crystal; symmetry; case; measured; functional; remark; highest Γ-point phonon frequency [1/cm]
BeHg2Zn2Se5; I-4m2, #119; +2.4% uniaxial deformation along [100]; -; DFT-PBEsol; without LO-TO splitting; 459
Ti2ZnSb3; P-4m2, #115; -; -; DFT-PBEsol; without LO-TO splitting; 248
CaTiPt2Ga; I-4m2, #119; -; -; DFT-r2SCAN; without LO-TO splitting; 259
Ti3ZnCo2; P4/mmm, #123; -; -; PET-OMat-S (machine-learned potential); without LO-TO splitting; 282
KNa2VO4; I-42m; -; -; DFT-r2SCAN; without LO-TO splitting; 832
Cs2K2Mg4Bi3Sb; I4mm, #107; -; -; DFT-HSE06; without LO-TO splitting; 258
magnesium sesquicarbide (Mg2C3); C2/m, #12; under biaxial strain of +1.5% in the (100) plane; -; DFT-HSE06; without LO-TO splitting; 1740
Cd2Hg3S2Te3; R3m; -; -; PET-OMAD-S+D3(BJ) (machine-learned potential); without LO-TO splitting; 290
BaPb2N2; P-3m1, #164; in the BaCd2N2 lattice; -; DFT-r2SCAN; without LO-TO splitting; 450
MgHg2ZnSe4; R3m; +2.4% uniaxial strain along [0001], other dimensions held; -; DFT-PBEsol; without LO-TO splitting; 277
Sr2ZnO3; Immm; -; -; BEEF-vdW; without LO-TO splitting; 501
NiMoO3; R-3; +1% biaxial strain in the (0001) plane; -; PET-OMat-S (machine-learned potential); "doubtful: it relaxed to a cell whose proportions differ from the given one's by over 8%; without LO-TO splitting"; 600
CaVZnF6; P312, #149; under biaxial strain of +3.6% in the (0001) plane; -; DFT-PBEsol; without LO-TO splitting; 427
Cd5SSe3Te; R3m, #160; -; -; DFT-r2SCAN; without LO-TO splitting; 275
thallium(I) iodate (TlIO3); R3m, #160; -; -; DFT-r2SCAN; without LO-TO splitting; 751
Cd2HgSSe2; P3m1; -; -; DFT-PBEsol; without LO-TO splitting; 254
gallium(II) sulfide (GaS); Pnnm, #58; +2% strain along the [100] axis, no transverse cell relaxation; unstrained GaS (layered hexagonal, P63/mmc): highest zone-centre phonon 359 cm⁻¹ (Raman spectroscopy); DFT-r2SCAN; without LO-TO splitting; 395
ZnSbI; Cmcm, #63; -; -; PET-OMat-S+D3(BJ) (machine-learned potential); without LO-TO splitting; 226
trigonal barium disilicide; P-3m1, #164; +1.2% uniaxial deformation along [0001]; BaSi2 (orthorhombic, Pnma): highest zone-centre phonon 486 cm⁻¹ (film, Raman microscopy); DFT-PBEsol; without LO-TO splitting; 416
chalcopyrite copper aluminum ditelluride; -; -; -; DFT-PBEsol; without LO-TO splitting; 315
8H-SiC; P63mc; +3% uniaxial strain along [1-100], other dimensions held; unstrained SiC (3C (zinc blende), F-43m): highest zone-centre phonon 797.5 cm⁻¹ (292 K, FTIR reflectance); DFT-PBEsol; without LO-TO splitting; 924
oxygen (O); Cmcm, #63; external pressure of 1.5 GPa; -; rVV10; without LO-TO splitting; 1494
AcLuS3; Cmcm, #63; -; -; HISS; without LO-TO splitting; 360
CsRbAu2Te2Se4; C2, #5; +1% uniaxial deformation along [100]; -; DFT-PBEsol; without LO-TO splitting; 229
α-bismuth ferrite; -; under biaxial strain of -3% in the (0001) plane; unstrained BiFeO3 (rhombohedral R3c): highest zone-centre phonon 525 cm⁻¹ (bulk sample, E mode, Raman spectroscopy); DFT-HSE06; without LO-TO splitting; 713
TiIrCu2; P4/nmm, #129; -; -; DFT-PBEsol; without LO-TO splitting; 297
AgNiZn2; P4/mmm, #123; -; -; DFT-r2SCAN; without LO-TO splitting; 220
TiMoSi4C6; Pmm2, #25; -; -; DFT-r2SCAN; without LO-TO splitting; 877
Sn2S5; C2/m, #12; -; -; DFT-r2SCAN; without LO-TO splitting; 456
Ag2Au3Zn; P4/mmm, #123; -; -; DFT-r2SCAN; without LO-TO splitting; 171
Cs2Se; Fm-3m; -; -; DFT-r2SCAN; without LO-TO splitting; 89
NbFePt2; P4/mmm, #123; -; -; DFT-HSE06; without LO-TO splitting; 211